First-principles data

Ca₃Pb in Pm3̄m by r2SCAN -> volume 32.0 Å³/atom
Hf₂Zr₃O₁₀ in I4/mmm by r2SCAN -> density 8.03 g/cm³, cohesive energy 7.58 eV/atom
Cs5SeI3 in P63cm by r2SCAN+rVV10 -> density 4.01 g/cm³, cohesive energy 2.77 eV/atom
Na₂VTeO₆ in Ima2 by r2SCAN -> energy of formation -1.86 eV/atom
Ta5Zn18 in I4mm by r2SCAN -> density 10.05 g/cm³, energy above competing phases 53 meV/atom, cohesive energy 2.93 eV/atom, states at Fermi level 0.32 per eV per atom
KTiVO₅ in Pmn2₁ by a learned potential, on a structure that the potential relaxed and DFT didn't -> volume by a learned potential, on a structure that it relaxed and DFT didn't 14.29 Å³ per atom, formation energy by a learned potential, on a structure that it relaxed and DFT didn't -2.699 eV per atom, energy above rivals by a learned potential, on a structure that it relaxed and DFT didn't 55 meV per atom
BaB₆ in Pm3̄m by PBE -> shear modulus 131 GPa, Young's modulus 301 GPa; vs measured: Young's modulus = 385 GPa (CaB6 type)
K₂RuSe₂ in Immm by r2SCAN -> energy of formation -0.76 eV/atom
Cs₂KCl in P4/nmm by PBE -> density 1.69 g/cm³, energy above competing phases 74 meV/atom, cohesive energy 1.87 eV/atom, states at Fermi level 0.58 per eV per atom
β-Mg2P2O7 in C2/m by r2SCAN -> volume 10.7 Å³/atom; vs measured: volume = 10.69 Å³/atom (diffraction)
Ba₂MnAs₂ in Ibam by PBE -> largest atomic moment 3.65 μB, magnetisation 0.00 T, lead of parallel spins over the best other order -271 meV per magnetic atom
Li₄YCuSn₂ in R3m by r2SCAN -> bulk modulus 51 GPa
KNiRuO₄ in Pm by HSE06 -> energy of formation -1.27 eV/atom
Mn₂Rh₄GaSb in P4/mmm by r2SCAN -> energy of formation -0.61 eV/atom
BaIn₂Te₄ in Cccm by HSEsol -> volume 36.9 Å³/atom
Ba₃Pd₂O₅ in Immm by HSE06 -> theoretical least direct gap 1.56 eV
CoThI5Br in C2/m by r2SCAN+U -> volume 46.4 Å³/atom
CrIrO4 in Pmmm by r2SCAN -> largest atomic moment 2.00 μB, magnetisation 0.32 T, size of the spin polarisation at Fermi level 16 %, lead of parallel spins over the best other order 90 meV per magnetic atom
ScMnCo in Imma by r2SCAN -> density 5.85 g/cm³, energy above competing phases -1 meV/atom, cohesive energy 4.23 eV/atom, states at Fermi level 0.56 per eV per atom
Ti₅Be₂B₄ in Immm by r2SCAN -> volume 10.9 Å³/atom
HgAuTeI in I2₁2₁2₁ by r2SCAN+rVV10 -> net moment 0.00 μB/atom
β-HfNBr by HSEsol -> net moment 0.00 μB/atom
TiPd₂Al₃ in P4/mmm by r2SCAN -> theoretical band gap 0.00 eV
SnSe in Cmcm by HSEsol -> energy of formation -0.44 eV/atom; vs measured: formation enthalpy = -94.5 kJ/mol (β, 298 K)
LiCuPt₂O₆ in Cm by r2SCAN -> net moment 0.00 μB/atom
FeRhPtCu in F4̄3m by r2SCAN -> shear modulus 80.8 GPa, Young's modulus 216 GPa
RaBaPo₂ in R3̄m by r2SCAN -> density 6.66 g/cm³, energy above competing phases 2 meV/atom, cohesive energy 3.79 eV/atom
NbBr₂Cl₂ in Cm by r2SCAN+D4 -> Fröhlich coupling α of the electrons 2.67, binding of the electrons' large polaron 70.5 meV, Fröhlich coupling α of the holes 6.06, static permittivity behind the polarons 7.0, mean energy of the longitudinal polar phonons 25 meV
Na2MnTiS4 in P2/m by r2SCAN -> energy of formation -1.40 eV/atom
BaCuThPS₂ in Cmcm by HSE06 -> energy of formation -1.69 eV/atom
Na₃YBr₆ in P3̄1m by PBE -> volume 35.1 Å³/atom
K₄Sr₃Bi₃Se₁₀ in C2/m by r2SCAN+rVV10 -> volume 30.3 Å³/atom